Zr2ScN (space group Cmmm)
functional: GGA-PBEsol
remark: without LO-TO splitting
highest zone-center phonon: 595 cm⁻¹

Zn2BeCdS4 (space group P3m1), +2.25% shear strain between [1-100] and [0001]
functional: GGA-PBEsol
energy relative to the unstrained cell: 0.769 meV/atom
shear stress: 0.571 GPa

Hf2GaBi3 (space group P-4m2)
functional: MS-B86bl
calculated band gap: 0.00 eV

ScLuY6O2 (space group Fm-3m)
functional: GGA-PBEsol
bulk modulus: 70 GPa

zinc-blende GaN, -0.8% biaxial strain in the (001) plane
functional: CHGNet 0.3.0 (machine-learned potential)
volume: 11.6 Å³ per atom
expt.: unstrained GaN (P63mc): volume 11.52 Å³/atom (diffraction)

Pt3BaGe2 (space group P6/mmm)
functional: OFR2
calculated band gap: 0.00 eV

Zn2Cd2MgS5 (space group Imm2), +0.5% biaxial strain in the (001) plane
functional: GGA-PBEsol
energy relative to the unstrained cell: 0.215 meV/atom
mean in-plane stress, positive in tension: 0.313 GPa

ZrIrCuIn (space group F-43m)
functional: MACE-MPA-0 (machine-learned potential)
longitudinal speed of sound in a polycrystal: 4.154 km/s
transverse speed of sound in a polycrystal: 1.816 km/s
elastic Debye temperature: 236.0 K